1. GaVO<sub>2</sub>(OH)<sub>2</sub> (C2/m, monoclinic): r2SCAN+rVV10 magnetization M 0.0 Bohr magnetons per atom
2. barium strontium indium selenide Ba<sub>3</sub>Sr<sub>2</sub>In<sub>2</sub>Se<sub>6</sub> (R-3m, rhombohedral): DFT-HSE06 calculated minimum direct band gap 1.81 eV
3. vanadium silicide VSi<sub>2</sub> (P6<sub>2</sub>22, hexagonal): a learned potential, Reuss's bound at 300 K, on a structure that the potential relaxed and DFT didn't K<sub>R</sub> (300 K, MLIP) 170.2 GPa; vs lab value: bulk modulus 167.2 GPa (single crystal, Hill average of measured single-crystal elastic constants)
4. barium gold aluminum oxide Ba<sub>3</sub>Au<sub>2</sub>Al<sub>2</sub>O<sub>5</sub> (I2<sub>1</sub>3, cubic): DFT-r2SCAN E<sub>f</sub> -2.5 eV/atom
5. ScSbSe<sub>3</sub> (I4/m, tetragonal): r2SCAN+rVV10 atomic volume 31 Å³ per atom
6. Ag2Au2SiSe4 (C2), temperature: 900, bands: hse06, carriers: holes, doping: 19: phonons at Γ and the response to a field (r2SCAN+rVV10) AMSET input static dielectric constant ε<sub>0</sub> 12.5, effective polar-optical-phonon (POP) energy 10 meV
7. Ti3SiC2 (P63/mmc), spin-orbit: if heavy: DFT-r2SCAN smallest principal value of the phonon-limited resistivity tensor at room temperature 17.20 uOhm cm, ρ<sub>max</sub>/ρ<sub>min</sub> over crystal directions 1.34, phonon-limited resistivity at 77 K from the Ziman formula (r2SCAN, including any spin-orbit correction) 1.69 uOhm cm, relative increase in electron-phonon resistivity with temperature at room temperature in r²SCAN (spin-orbit correction included, if any) 0.440 % per K, τ<sub>Drude</sub> (300 K, r2SCAN, SOC-corrected where applicable) 14.2 fs, unscreened plasma frequency (r2SCAN, spin-orbit corrected where applicable) 4.28 eV
8. tungsten oxide WO<sub>3</sub> (Fd-3m, cubic): DFT-r2SCAN E<sub>f</sub> -2.3 eV/atom; vs lab value: WO3 (yellow, P21/c): formation enthalpy -840 kJ/mol, or -2.18 eV/atom (298 K)